Computed values

1. Na2In2GeS6 (space group Cc), geometry: r2SCAN-rVV10: LAK theoretical VBM–CBM gap 3.0 eV; vs experiment: band gap 3.17 eV (powder, 298 K, UV-vis diffuse reflectance)
2. RbTi2(PO4)3 (space group R-3c): DFT-LDA theoretical VBM–CBM gap 2.9 eV
3. Zn3As2 (space group P42/nmc): DFT (PBE) theoretical VBM–CBM gap 0.0 eV; vs experiment: Zn3As2 (I41/acd): band gap 1.0 eV
4. orthorhombic Ag8SnSe6: rVV10 theoretical VBM–CBM gap 0.0 eV; vs experiment: band gap 0.82 eV
5. Li2Mo2O5(SeO3)2 (space group Pmn21), on the r2SCAN structure: r2SCANh theoretical VBM–CBM gap 3.5 eV
6. TlBiTe2 (space group R-3m): hybrid DFT (HSE06) theoretical VBM–CBM gap 0.8 eV
7. Bi2Ge3O9 (space group P63/m): optB86b-vdW theoretical VBM–CBM gap 3.0 eV
8. pyrite-type RuO2: PBE0 theoretical VBM–CBM gap 1.7 eV; vs experiment: RuO2 (phase not stated): band gap 0 eV (metallic, no gap)
9. Li2WO3(TeO3) (space group P21/c): DFT-LDA theoretical VBM–CBM gap 3.3 eV
10. Ba3InS4Cl (space group I4/mcm): B3LYP theoretical VBM–CBM gap 4.3 eV
11. cubic ZrO2 (space group Fm-3m): vdW-DF-cx theoretical VBM–CBM gap 3.4 eV; vs experiment: band gap 5.8 eV (cubic fluorite, indirect)
12. chalcopyrite CdSiAs2 (space group I-42d), based on the r2SCAN crystal structure: B3LYP theoretical VBM–CBM gap 1.6 eV; vs experiment: band gap 1.6 eV